RbC4O3N2H4Br (P21/c): theory against experiment

Volume. Calculations give 13.56 Å³/atom with DFT-r2SCAN and 12.83 Å³/atom with r2SCAN+rVV10. Experiment gives 13.48 Å³/atom (293 K, diffraction).